- Na2Zn2O3 [P21/c]: hybrid DFT (HSE06) calculated band gap 2.7 eV
- RhOF [Pmmn]: hybrid DFT (HSE06) calculated band gap 2.1 eV
- MgZnO2 [I41/amd]: hybrid DFT (HSE06) calculated band gap 3.8 eV; vs expt.: Mg0.5Zn0.5O (alloy): band gap = 4.5 eV (film)
- SmScPd [P-62m, No. 189]: DFT (r2SCAN) (remark: 4f levels left out) calculated band gap 0.0 eV
- Cs<sub>2</sub>BeSiO<sub>4</sub> [F-43m, No. 216]: hybrid DFT (HSE06) calculated band gap 7.1 eV
- nadorite (PbSbO<sub>2</sub>Cl): HSE06+D3 calculated band gap 2.8 eV
- PtSi<sub>39</sub> [I-4, No. 82], start: HSE06: GW (G0W0@HSE06) calculated band gap 0.6 eV
- HfSi<sub>2</sub>PoO<sub>8</sub> [I-4, No. 82]: hybrid DFT (HSE06) calculated band gap 5.6 eV
- RbNaCO3 [P63/mmc]: GW (G0W0@r2SCAN) calculated band gap 7.9 eV
- V<sub>2</sub>MoO<sub>8</sub> [Pmn2<sub>1</sub>, No. 31]: hybrid DFT (HSE06) calculated band gap 2.6 eV
- Th2PtSn2Ge [Imm2], no spin: r2SCAN+rVV10 calculated band gap 0.0 eV
- LiTa<sub>2</sub>CS<sub>2</sub> [P-3m1, No. 164]: DFT (r2SCAN) calculated band gap 0.0 eV
- scheelite SmVO<sub>4</sub>: hybrid DFT (HSE06) (remark: 4f levels left out) calculated band gap 4.5 eV
- KLiBi<sub>2</sub>O<sub>6</sub> [R3, No. 146]: DFT (r2SCAN) calculated band gap 2.0 eV
- TlLaTe<sub>4</sub> [P4/nbm, No. 125]: r2SCAN+rVV10 calculated band gap 0.6 eV
- Rb<sub>2</sub>Li<sub>3</sub>InO<sub>4</sub> [Ibam, No. 72]: hybrid DFT (HSE06) calculated band gap 4.1 eV
- β-Pb3(PO4)2 [R-3m]: DD-r2SCANH with spin-orbit coupling calculated band gap 5.0 eV
- CsPtGe2Sb [I4mm]: r2SCAN+rVV10 calculated band gap 0.0 eV
- MnSb<sub>2</sub>O<sub>6</sub> [P-31m, No. 162]: r2SCAN+U calculated band gap 2.1 eV; vs expt.: MnSb2O6 (P321): band gap = 1.78 eV (nanostructure, photoacoustic spectroscopy)
- alpha-Hg3S2Cl2 [I213], start: r²SCAN: GW (G0W0@r2SCAN) calculated band gap 3.6 eV; vs expt.: band gap = 2.56 eV (indirect)
- InGaS<sub>3</sub> [Cmc2<sub>1</sub>, No. 36]: HSE06+D3 calculated band gap 2.9 eV; vs expt.: InGaS3 (P61): band gap = 2.73 eV (imaging spectroscopic ellipsometry)
- Na3AsS4 [Cmc21]: DFT (r2SCAN) calculated band gap 1.9 eV
- RbPbSnTe<sub>2</sub>Cl [Pmn2<sub>1</sub>, No. 31]: hybrid DFT (HSE06) calculated band gap 1.2 eV
- ZnSnF6 [R-3]: hybrid DFT (HSE06) calculated band gap 6.3 eV
- KAu(IO<sub>3</sub>)<sub>4</sub> [C2, No. 5]: DFT (r2SCAN) calculated band gap 2.7 eV
- Sm<sub>2</sub>Hf<sub>2</sub>O<sub>7</sub> pyrochlore: DFT (r2SCAN) (remark: 4f levels left out) calculated band gap 4.2 eV
- Hf<sub>9</sub>Pb<sub>3</sub>C<sub>7</sub> [P3m1, No. 156], no spin: r2SCAN+rVV10 calculated band gap 0.0 eV
- monoclinic Ga<sub>2</sub>Se<sub>3</sub>: HSE06+D3 calculated band gap 2.2 eV; vs expt.: band gap = 1.96 eV (β, 300 K, indirect, electroabsorption)
- spinel Li<sub>2</sub>ZnCl<sub>4</sub>: hybrid DFT (HSE06) calculated band gap 5.8 eV
- Pb<sub>2</sub>OSe [Pnma, No. 62]: hybrid DFT (HSE06) calculated band gap 1.3 eV
- Hg2CrO4 [P2/c]: hybrid DFT (HSE06) calculated band gap 1.9 eV
- 3R-AgScO<sub>2</sub>: hybrid DFT (HSE06) calculated band gap 3.5 eV; vs expt.: optical gap = 3.8 eV (powder, diffuse reflectance)